Ga2Te3 in I41md, tetragonal, keeping the In2Te3 lattice by HSE06 hybrid DFT => theoretical Eg (direct) 1.628 eV
TlPbGaF6 in P3, trigonal by DFT (PBEsol) (remark: doubtful) => theoretical Eg (direct) 4.459 eV
CsInS2 in I-4m2, tetragonal by DD-r2SCANH => theoretical Eg (direct) 3.458 eV
Na2LaScSeS3 in Pm, monoclinic by PBEsol+SOC => theoretical Eg (direct) 1.758 eV
Fr3CsPt2H4 in Amm2, orthorhombic by HISS => theoretical Eg (direct) 2.290 eV
K2AlH5 in P4/mmm by PBEsol+D3(BJ) => theoretical Eg (direct) 2.575 eV
Sn2Pb3Se2Te3 in R3m, rhombohedral by revPBE0 => theoretical Eg (direct) 1.238 eV
scheelite-type CaMoO4 in I41/a, tetragonal by GW (G₀W₀@HSE06) => theoretical Eg (direct) 5.902 eV [experimental value: band gap = 3.79 eV (tetragonal scheelite, powder, UV-vis diffuse reflectance)]
CuBOSe in Cc, monoclinic, under 6 GPa pressure by HSE06 hybrid DFT => theoretical Eg (direct) 2.610 eV
TiAuAl in F-43m, cubic, keeping the ZrAuAl lattice by HSE06 hybrid DFT => theoretical Eg (direct) 1.124 eV
chalcopyrite BeSiN2 by HSE06 hybrid DFT => theoretical Eg (direct) 4.964 eV
θ-Al2O3 in C2/m, monoclinic, under 1.5 GPa pressure by DD-r2SCANH => theoretical Eg (direct) 8.851 eV [experimental value: Al2O3 (corundum (alpha), R-3c) at ambient pressure: optical gap = 8.8 eV (300 K, optical spectroscopy)]